First-principles data

MACE-MPA-0 (machine-learned potential) gives orthorhombic Fe2CoNi (Pmmm, no. 47) (+0.5% [010] uniaxial strain) a volume of 11 Å³/atom.
PET-OMat-S+D3(BJ) (machine-learned potential) gives SnPt2S3Se3 (P3m1) (+1.5% uniaxial strain along [11-20]) (remark: doubtful: it relaxed to a cell whose proportions differ from the given one's by over 8%) a volume of 20 Å³/atom.
MACE-MPA-0 (machine-learned potential) predicts that rhombohedral ordered In0.5Al1.5O3 (R3, no. 146) has a volume of 10 Å³/atom.
DFT (PBEsol) predicts that orthorhombic titanium orthosilicate (TiSiO4) (Fmmm, no. 69) has a volume of 21 Å³/atom.
DFT (PBEsol) predicts that Ce2HfO6 (P-3m1) has a volume of 12 Å³/atom.
DFT (PBEsol) predicts that monoclinic ordered Mg0.375Zn0.625O (Pm, no. 6) has a volume of 12 Å³/atom.
r2SCAN meta-GGA gives TaVS5 (I4mm) a volume of 31 Å³/atom.
SevenNet-0 (machine-learned potential) predicts that orthorhombic Sr2CaTi3O9 (Cmmm, no. 65) has a volume of 12 Å³/atom.
DFT-LDA predicts that orthorhombic ordered Nb0.5Ta0.5Si (Pmmm, no. 47) has a volume of 15 Å³/atom.
r2SCAN+rVV10 gives orthorhombic Mo3ReTe8 (Pmm2, no. 25) a volume of 26 Å³/atom.
optB88-vdW gives WC-type niobium mononitride a volume of 11 Å³/atom. In the lab, it shows a volume of 10.44 Å³/atom (diffraction).
DFT (PBEsol) predicts that monoclinic ordered Zr0.2Ti0.8N (C2/m, no. 12) has a volume of 10 Å³/atom.
WC gives orthorhombic Na5LiS6 (Amm2, no. 38) (+2.4% (010) biaxial strain) a volume of 22 Å³/atom.
GFN1-xTB (tight binding) predicts that trigonal ordered Sn0.125Ge0.25Si0.625 (P3m1, no. 156) (-0.8% (0001) biaxial strain) has a volume of 23 Å³/atom.
PET-OMAD-S (machine-learned potential) gives Ti (P6/mmm) (-0.5% uniaxial strain along [11-20]) a volume of 16 Å³/atom. As measured, unstrained Ti (P63/mmc) has a volume of 17.66 Å³/atom (diffraction).
PET-OMat-S+D3(BJ) (machine-learned potential) gives WMoSe3Te (P3m1) a volume of 21 Å³/atom.
PET-OMat-S (machine-learned potential) gives cubic dicobalt phosphide (Co2P) (Fm-3m, no. 225) (+1.5% (001) biaxial strain) a volume of 12 Å³/atom. As measured, unstrained Co2P (Pnma) has a volume of 10.92 Å³/atom (diffraction).
DFT (PBE) predicts that rhombohedral Si3C (R3m, no. 160) (-4.5% [1-100] uniaxial strain) has a volume of 14 Å³/atom.
rigid-ion Morse (force field) predicts that orthorhombic Ti2SiGeO8 (Immm, no. 71) (+1.5% (001) biaxial strain) has a volume of 10 Å³/atom.
DFT (PBEsol) predicts that orthorhombic KScTi2O6 (Pmm2, no. 25) has a volume of 12 Å³/atom.
r2SCAN meta-GGA predicts that orthorhombic Zn5SSe2Te2 (Imm2, no. 44) (-2.4% [100] uniaxial strain) has a volume of 24 Å³/atom.
DFT-LDA predicts that cubic LaFeSe3 (Pm-3m, no. 221) has a volume of 21 Å³/atom.
DFT (PBE) gives tetragonal NbZrCrN3 (I4mm, no. 107) a volume of 11 Å³/atom.
PBE+D3(BJ) predicts that monoclinic Ta2PbS6 (C2/m, no. 12) has a volume of 20 Å³/atom.